Computed values

crystal	space group	system	experiment	method	result
MnFeAsO6	P-42_1m	-	-	r2SCAN+U	largest altermagnetic band splitting 0.52 eV; average AM spin splitting 0.110 eV; energy by which the lowest altermagnetic ordering is favored over its best non-AM competitor 5.5 meV per magnetic atom
FeAsO4	P3_121	-	-	r2SCAN	net magnetic moment μ 0.0 Bohr magnetons per atom
OsGe4P4	P1	compare: mixture	-	PBE against the same mixture	E(compound) − E(competing-phase mixture) in DFT-PBE 45 meV/atom
Lu6O7S2	P-3m1	-	-	HSE06 with spin-orbit coupling	ΔE_g (smallest vertical gap minus band gap, HSE06 with SOC) 0.00 eV; HSE06 band gap reduction due to spin-orbit coupling 0.07 eV
Lu3TlAs2S2	R-3m	-	-	rev-vdW-DF2	net magnetic moment μ 0.0 Bohr magnetons per atom
LiCd4As3	Cm	-	-	r2SCAN	formation energy per atom -0.3 eV per atom
Cu3AlS4	Pmn2_1	-	-	HSE06	calculated energy band gap 0.0 eV
LiCo2Se2	P4mm	-	-	r2SCAN	formation energy per atom -0.5 eV per atom
Lu2S3	R-3c	-	band gap = 3.2 eV	HSE06	calculated energy band gap 3.5 eV
Na2SiSe3	C2/m	-	-	r2SCAN	formation energy per atom -1.0 eV per atom
NaRuIrO6	P312	-	-	r2SCAN	cell volume per atom 13 Å3/atom
YBe2Si2	I4/mmm	-	-	r2SCAN	density ρ 3.67 g/cm3; crystal binding energy relative to isolated atoms 4.55 eV per atom; D(E_F) 0.33 per eV per atom
Heusler Ru2TaAl	Fm-3m	-	-	PBE	formation energy per atom -0.7 eV per atom
Ra2SiS4	Pnma	-	-	r2SCANh	cell volume per atom 28 Å3/atom
(H3O)I	R3m	-	-	r2SCAN+rVV10	net magnetic moment μ 0.0 Bohr magnetons per atom
LaFeRuSi2	I-4m2	-	-	r2SCAN	largest atomic magnetic moment 2.42 Bohr magnetons; μ_0M 0.04 T; magnitude of the spin polarization at the Fermi level 21 %; energy advantage of parallel spin alignment over the best alternative arrangement -39 meV per magnetic atom